{"compound": "ZrNbN2", "space_group": "P4/mmm", "method": "DFT-PBE", "volume [Å³ per atom]": 12}
{"compound": "MoSTe", "space_group": "P63mc", "method": "r²SCAN+D3(BJ)-ATM+SOC", "volume [Å³ per atom]": 21}
{"compound": "Ti₂Zr₂HfN₅", "space_group": "No. 160", "method": "MACE-MPA-0 (machine-learned potential)", "volume [Å³ per atom]": 11}
{"compound": "CaMgFe4O8", "space_group": "R3m", "method": "DFT-PBE", "volume [Å³ per atom]": 11}
{"compound": "In₂NAs", "space_group": "No. 156", "system": "+1.5% biaxial strain in the (0001) plane", "method": "PET-OMat-S (machine-learned potential)", "volume [Å³ per atom]": 23}
{"compound": "PdCoRu₂Si₈", "space_group": "No. 160", "system": "at 9 GPa", "method": "PET-OMat-S (machine-learned potential)", "volume [Å³ per atom]": 14}
{"compound": "rutile TiO2", "space_group": "P42/mnm", "system": "-2.4% uniaxial strain along [001]", "experimental value": "unstrained TiO2 (P42/mnm): volume 10.39 Å³/atom (300 K, diffraction)", "method": "PET-OMat-S (machine-learned potential)", "volume [Å³ per atom]": 11}
{"compound": "Ti₂ZrN₂O", "space_group": "No. 107", "system": "+1.5% biaxial strain in the (100) plane", "method": "MACE-MPA-0 (machine-learned potential)", "volume [Å³ per atom]": 11}